Simulation summary

Pr2BiN (space group P4/nmm) | r²SCAN | shear modulus 24 GPa | Young's modulus 64 GPa
MAB phase manganese aluminium boride | r²SCAN | shear modulus 140 GPa | Young's modulus 314 GPa [experiment: shear modulus = 102 GPa (with 9 to 12 vol% of impurity phases, at 300 K, by resonant ultrasound spectroscopy, on a polycrystal), Young's modulus = 243 GPa (with 9 to 12 vol% of impurity phases, at 300 K, by resonant ultrasound spectroscopy, on a polycrystal)]
triclinic AuO2Pb (space group P-1) | r²SCAN | shear modulus 17 GPa | Young's modulus 47 GPa
orthorhombic Al4GaSb5 (space group Imm2) | r²SCAN+rVV10 | shear modulus 33 GPa | Young's modulus 82 GPa
tetragonal MnNbPd6 (space group P4/mmm) | r²SCAN | shear modulus 83 GPa | Young's modulus 215 GPa
orthorhombic Ge7Y3 (space group Cmmm) | r²SCAN | shear modulus 42 GPa | Young's modulus 106 GPa
epsilon-dititanium nitride (space group P42/mnm) | r²SCAN | shear modulus 123 GPa | Young's modulus 309 GPa
rhombohedral Ag3LaS3 (space group R-3) | r²SCAN | shear modulus 22 GPa | Young's modulus 58 GPa